Simulation summary

Calculations on Cu₂ZnSiTe₂Se₂ (C2) with r²SCAN+rVV10 yield a bulk modulus of 66 GPa.
Calculations on a (010) slab of black phosphorus (P) with r²SCAN+rVV10 yield an ionization energy of 4.66 eV.
Calculations on Ta₃Ga (Cmcm) with r²SCAN yield a formation energy of -0.11 eV/atom.
Calculations on a (331) slab of WTc₂Si (Fm3̄m) with r²SCAN yield a work function of 4.52 eV.
Calculations on monoclinic barium bismuthate (C2/m) with r²SCAN yield a shear modulus of 46 GPa and a Young's modulus of 123 GPa.
Calculations on orthorhombic perovskite strontium plumbate with r²SCAN+rVV10 yield a shear modulus of 58 GPa and a Young's modulus of 151 GPa.
With r²SCAN+rVV10, we obtain for Ni₃In (P6₃/mmc) a shear modulus of 68 GPa and a Young's modulus of 182 GPa.
Calculations on MnCoGa (P3m1) with r²SCAN yield a mean surface energy of the equilibrium shape of 1.75 J/m², a flatness of the equilibrium shape of 1.028, an elongation of the equilibrium shape of 1, a sphericity of the equilibrium shape of 0.96 and a formation energy of a 5 nm particle of -0.020 eV per atom.
With an estimate of Ce³⁺'s light (r²SCAN+U ΔSCF and a learned potential's force constants, scaled to measurement), we obtain for NaBa₃SbO₆ (R3̄c) an estimated energy of Ce³⁺'s 5d-4f emission of 2.83 eV.
Calculations on TaFeSi (Pnma) (spin polarization neglected) with r²SCAN yield a formation energy of -0.48 eV/atom.
With r²SCAN, we obtain for Mn₆ZnGaN₂ (P4/mmm) a bulk modulus of 111 GPa.
Calculations on weberite-type Na₂Te₂O₇ (face: (0 1 0)) with r²SCAN yield a surface energy of the lowest termination of (010) of 0.76 J/m².
Calculations on CaScBi (P4/nmm) with r²SCAN yield a bulk modulus of 46 GPa.
With r²SCAN, we obtain for Zn₁₅TcO₁₆ (Cm) (remark: the magnetic order is undecided) a largest atomic moment of 2.85 μB, a magnetisation of 0.00 T and a lead of parallel spins over the best other order of -1 meV per magnetic atom.
Calculations on a (110) slab of γ-lithium iron(III) oxide (on: cation) with r²SCAN+U yield an adsorption energy of CO on a metal or metalloid ion of -0.44 eV.
With r²SCAN+rVV10, we obtain for BaPd₂S₄ (P2₁/m) a binding energy of a hydrogen-like donor of 80.1 meV, an orbital radius of a hydrogen-like donor of 6.5 Å and a static permittivity that screens a point charge of 14.0.
Calculations on Ba₁₆Sn₇CS₃₂ (P1) with r²SCAN+rVV10 yield a volume of 28.2 Å³/atom.
Calculations on β-gallium(II) sulfide with r²SCAN+rVV10 yield a theoretical excess of a free layer's least direct gap over its band gap of 0.45 eV, a depth of a free layer's highest filled level below the vacuum's of 6.49 eV, a step in the vacuum level across a free layer of 0.00 eV, a theoretical excess of a free layer's band gap over the crystal's of 0.89 eV and a net moment of a free layer of 0 μB per nm².
Calculations on Sc2O2(TeO3) (P21/c) with r²SCAN yield an electronic permittivity by r2SCAN of 4.06.
With r²SCAN+rVV10, we obtain for CeNi2Ga (Pnma) a mean surface energy of the equilibrium shape of 1.651 J/m², a share of the equilibrium shape on its main form of face of 16 %, a flatness of the equilibrium shape of 1.01, an elongation of the equilibrium shape of 1.15, a sphericity of the equilibrium shape of 0.97 and a formation energy of a 5 nm particle of -0.265 eV per atom.
With derived from HSE06, and from the study of doping limits (r²SCAN+rVV10, against HSE06's band edges), we obtain for zinc-blende ZnS (F4̄3m) a span between the two doping limits of 3.64 eV.
Calculations on Na₂MgSiO₄ (Pc) with a calculation of effective masses (r²SCAN on HSE06's structure, without spin-orbit coupling) yield a holes' distance to the next band at their edge of 0.07 eV.
Calculations on Cu₂GaAlO₄ (P3̄m1) with r²SCAN+rVV10 yield a shear modulus of 76 GPa and a Young's modulus of 201 GPa.
With RPBE, we obtain for a (100) slab of lacunar spinel GaMo₄S₈ (F4̄3m) an adsorption energy of H by RPBE of 0.36 eV.